DFT results

LuS2 (C2/m, No. 12) was studied in DFT-r2SCAN, where its cell volume per atom equals 21.6 Å³/atom. MgZrSi2O7 (C2, No. 5) was studied in DFT-r2SCAN, where its cell volume per atom equals 11.5 Å³/atom. Within r2SCAN50, Cs2AgCuTe2 (P-6m2, No. 187) is found to have a cell volume per atom of 35.6 Å³/atom. C20H16Br2 (P-1, No. 2) (biaxial ε_∥ = +1.6%, (001) plane) was studied in r2SCAN+rVV10, where its cell volume per atom equals 10.4 Å³/atom. In experiments on unstrained C20H16Br2 (P-1), the volume is 10.60 Å³/atom (133 K, diffraction). Hf2Co3Si (P6_3/mmc, No. 194) was studied in DFT-PBEsol, where its cell volume per atom equals 13.2 Å³/atom. Within PET-OMat-S (machine-learned potential), Ba2CoZnN2 (Pmmm, No. 47) is found to have a cell volume per atom of 20.3 Å³/atom. Within DFT-PBEsol, Cr6AlP (Pm-3, No. 200) is found to have a cell volume per atom of 11.2 Å³/atom. Within r2SCAN+D3(BJ), C18H10Te4 (P-1, No. 2) is found to have a cell volume per atom of 13.0 Å³/atom. Within HSE06+D3, Cu2BiSbS2Cl4 (Amm2, No. 38) is found to have a cell volume per atom of 21.8 Å³/atom. Within DFT-PBEsol, BaSrLi2S2F2 (P4mm) is found to have a cell volume per atom of 18.2 Å³/atom. Within GFN1-xTB (tight binding), Cu7Ag (Fm-3m, No. 225) is found to have a cell volume per atom of 14.6 Å³/atom. CaZrNb2O8 (I-4m2, No. 119) was studied in AM05, where its cell volume per atom equals 13.8 Å³/atom. Within HSE06+D3, C8H20Cu2I2N4S4 (P-1, No. 2) is found to have a cell volume per atom of 12.4 Å³/atom. Measurements on it find a volume of 12.75 Å³/atom (296 K, diffraction). ZrS2 (P63mc) was studied in r2SCAN+D3(BJ), where its cell volume per atom equals 23.0 Å³/atom. lithium stannate (Li2SnO3) (Cmc2_1, No. 36) was studied in DFT-PBEsol, where its cell volume per atom equals 11.9 Å³/atom. CoZn (Pmmn, No. 59) was studied in DFT-PBEsol, where its cell volume per atom equals 11.7 Å³/atom. AuPd2CuSn2 (P3m1) (+1% uniaxial strain along [1-100]) was studied in DFT-r2SCAN, where its cell volume per atom equals 17.0 Å³/atom. Ac2SiI2 (P-3m1, No. 164) (biaxial ε_∥ = +1%, (0001) plane) was studied in rev-vdW-DF2, where its cell volume per atom equals 41.2 Å³/atom. Cu4ZnHgSn2Se6Te2 (Cm) (-3% uniaxial strain along [010]) was studied in optPBE-vdW, where its cell volume per atom equals 26.3 Å³/atom. Within DFT-PBEsol, SrCuNiP2 (F222) (F222 order) is found to have a cell volume per atom of 15.4 Å³/atom. Within r2SCAN+rVV10, α-tin monoselenide is found to have a cell volume per atom of 27.4 Å³/atom. When SnSe (Fm-3m) is measured, the volume is 27.27 Å³/atom (diffraction). Co3Ni (P-6m2, No. 187) was studied in DFT-PBEsol, where its cell volume per atom equals 10.4 Å³/atom. Within PET-OMat-S (machine-learned potential), HfIr2VO8 (C222, No. 21) is found to have a cell volume per atom of 12.6 Å³/atom. Pb2Sn4BeCdTe8 (Fmmm, No. 69) was studied in SOGGA, where its cell volume per atom equals 29.0 Å³/atom. Within PET-MAD-S 1.6 (machine-learned potential), CaPt2GaPb (P4/nmm, No. 129) is found to have a cell volume per atom of 21.3 Å³/atom. Within DFT-HSE06, Ag3CuSe2 (R32, No. 155) (biaxial ε_∥ = -1.5%, (11-20) plane) is found to have a cell volume per atom of 21.3 Å³/atom. Within DFT-r2SCAN, Li8SnSiO8 (Amm2, No. 38) is found to have a cell volume per atom of 9.7 Å³/atom. Within DFT-HSE06, GeTa2C2Sn (I-4m2) is found to have a cell volume per atom of 17.4 Å³/atom. LuSiNO2 (Imma, No. 74) was studied in DFT-r2SCAN, where its cell volume per atom equals 9.4 Å³/atom. Ta4Ga3Al (Pmm2, No. 25) (under uniaxial strain of +1.5% in the [001] direction) was studied in MACE-MPA-0 (machine-learned potential), where its cell volume per atom equals 16.4 Å³/atom. Ta2CrFe (Pm-3m, No. 221) was studied in DFT-r2SCAN, where its cell volume per atom equals 14.4 Å³/atom. Within DFT-HSE06, CsRbK2Cl4 (P2/m, No. 10) is found to have a cell volume per atom of 36.0 Å³/atom.